Crystal	Symmetry	System	Functional	Remark	Calculated band gap [eV]	expt.
KAlC₂O₆	R-3	-	DD-r2SCANH	-	9.38	-
hexagonal close-packed Sn	-	-	HISS	-	0.00	Sn (Fd-3m): band gap = 0 eV (at an unstated temperature)
Sr2ZnO2Cl2	C2/m	-	DFT (LDA)	-	3.67	Sr2ZnO2Cl2 (I4/mmm): band gap = 3.66 eV (powder, 295 K, diffuse reflectance)
La₂Rh₃Pt	R-3m	-	HISS+SOC	-	0.00	-
ordered Ba₀.₅Ca₀.₅AuAs₀.₂₅P₀.₇₅	Cm	-	vdW-DF-C09	-	0.00	-
Cu2Si	Cmcm	-	N12	-	0.00	-
Ga₂BAlN₃Sb	Pm	-	TASK	-	0.00	-
InAlPAs	Pmm2	-3.6% biaxial strain in the (010) plane	WC	-	0.76	-
hexagonal WSi₂	-	under uniaxial strain of +1.6% in the [11-20] direction	DFT-HSE06	-	0.33	WSi2 (hexagonal, P6222): band gap = 0.4 eV (film, from temperature dependence of resistivity, resistivity versus temperature)
Co2HfSi2	I4/mmm	+1.5% biaxial strain in the (100) plane, other dimensions held	TM	-	0.00	-
SnGe₂Pb₂	Cm	-	DFT-HSE06	-	0.00	-
PdAu₂Zn₂	R-3m	-	LAK	-	0.00	-
MgAl2O4 spinel	Fd-3m	-	DFT-HSE06	-	7.18	-
KYLuF7	Amm2	-	DFT-HSE06	-	8.65	-
10H-ZnS	-	biaxially strained by -2.4% in the (0001) plane	DFT-HSE06	-	3.43	unstrained ZnS (zinc-blende, F-43m): band gap = 3.67 eV (298 K, direct, optical absorption)
ordered Mg₀.₅Cd₀.₅S	I4₁/amd	-	DFT-r2SCAN	-	1.36	-
Ta3Nb4	I4/mmm	-	HSEsol	-	0.00	-
KAgRbIrH₆	F-43m	-	B1WC	-	3.94	-
CsRb2Ir3S6	Cm	+1% biaxial strain in the (001) plane	DFT-r2SCAN	-	1.53	-
BaMg₂PtSi	I4mm	-	DFT-HSE06	-	0.00	-
CrMo₂Pd₆Zn₃	Cmmm	-	vdW-DF	not the ground state	0.00	-
BeCdGe₂As₄	I-4	under uniaxial strain of +1% in the [001] direction	DSH+SOC	-	0.88	-
ordered FrNaTe₀.₇₅Se₀.₂₅	I4mm	under uniaxial strain of +1% in the [110] direction	HISS	-	2.71	-
Rb₂ZnO₂	Ibam	cell parameters taken from K₂ZnO₂	DFT-PBEsol	-	2.48	-
Al₂S₂Te	I4₁md	-	DFT-HSE06	-	3.56	-
Ag2ZnZrTe4	I-4	-	DFT-HSE06	-	1.46	-
trigonal Se	P3121	+2.25% shear strain between [0001] and [1-100]	HSE06+D3(BJ)	-	1.44	unstrained Se (P3121): band gap = 1.8 eV (298 K)
ordered CaHf₀.₅Zr₀.₅Sb₀.₅P₁.₅	Pm	biaxially strained by +0.5% in the (001) plane	HSE03+SOC	-	0.00	-
MgScRu	P-62m	-	r2SCAN+rVV10	-	0.00	-
TiPd2In	Fm-3m	-	r2SCAN+rVV10	-	0.00	-
ordered CuSn₀.₅Si₀.₅O₃	Pmm2	+1.5% shear, axes [100] and [010]	DFT-HSE06	not the ground state	2.75	-
Tl₂SnZn₂Te₄	C2/m	cell parameters taken from Cs₂SnZn₂Te₄	DFT-HSE06	-	1.14	-